Compound & Space group & Case & Method & Shear modulus μ [GPa] & Modulus of elasticity [GPa] & experimental value \\
\hline
AgCl₆Cs₂Gd & Fm-3m & - & r²SCAN & 10 & 27 & - \\
GdIr4Sn2 & I4/mcm & - & GGA-PBE & 35 & 98 & - \\
SnVF8 & C2/m & - & r2SCAN+rVV10 & 46 & 109 & - \\
cubic perovskite PTO & - & - & GGA-PBE & 91 & 232 & PbTiO3 (P4mm): Young's modulus = 81 GPa (298 K) \\
Be₃Ni₂Ti & P6/mmm & - & r²SCAN & 98 & 246 & - \\
MnO₆TeTl₂ & P-31c & - & r2SCAN+rVV10 & 28 & 68 & - \\
Rh₃Y & Pm-3m & - & GGA-PBE & 72 & 187 & - \\
Bi₂O₆Zn & P4₂/mnm & - & r²SCAN & 60 & 159 & - \\
CN₄Th₂ & C2/m & - & r2SCAN+rVV10 & 19.5 & 52.3 & - \\
Cs4CdNi3F12 & R-3m & - & r2SCAN+U & 25 & 64 & - \\
HInNi₃ & Pm-3m & - & r²SCAN & 81 & 211 & - \\
orthorhombic CuGeO3 & Pmma & - & r2SCAN+rVV10 & 33.6 & 85.8 & - \\
SrMoO4 & I222 & - & r²SCAN & 28.6 & 75.1 & SrMoO4 (I41/a): shear modulus = 33 GPa, Young's modulus = 87 GPa \\
LiN₂O₂V₃ & P6₃/mmc & - & r²SCAN & 180 & 433 & - \\
CFe₂PrSi & Cmcm & - & GGA-PBE & 52 & 139 & - \\
C₂Co₂Sc & P6₃/mmc & - & r²SCAN & 119 & 305 & - \\
Al₂NiSc & Cmcm & - & GGA-PBE & 65 & 161 & - \\
B₄OsW & Pmma & - & GGA-PBE & 256.8 & 610 & - \\
B2O3 & P63/m & - & r2SCAN+rVV10 & 26 & 64 & B2O3 (amorphous): shear modulus = 6.8 GPa (glass, listed for glass transition range), Young's modulus = 17 GPa \\
Rb2NaGaP2 & Ibam & - & r2SCAN+rVV10 & 16 & 40 & - \\
PdRu₃ & P6₃/mmc & - & r²SCAN & 143 & 368 & - \\
CuKNiP₂ & P4/nmm & - & r²SCAN & 27 & 66 & - \\
Mg2RuZn & Fm-3m & - & r²SCAN & 31 & 84 & - \\
Sc2Bi & I4/mmm & - & r²SCAN & 39 & 96 & - \\
BC₅Na & Imm2 & - & r²SCAN & 83 & 204 & - \\
cobalt oxyfluoride (CoOF) & Pnma & no spin & r2SCAN+U & 85.4 & 212 & - \\
GdPt₂ & Fd-3m & - & GGA-PBE & 72.8 & 189 & - \\
Rh4Bi2SbAs & Pm & - & r²SCAN & 40 & 108 & - \\
CsCl-type BeCo & - & no spin & GGA-PBE & 121 & 302 & - \\
zirconium cobalt (ZrCo) & Cmcm & no spin & r²SCAN & 27 & 77 & ZrCo (Pm-3m): shear modulus = 49.2 GPa (polycrystal, 296 K, ultrasonic), Young's modulus = 132 GPa (polycrystal, 296 K, ultrasonic) \\
B₂Ga₂Mo₂Ni₃ & Cmmm & - & GGA-PBE & 89 & 232 & - \\
CdGeLi₂ & P-3m1 & - & r²SCAN & 30 & 72 & - \\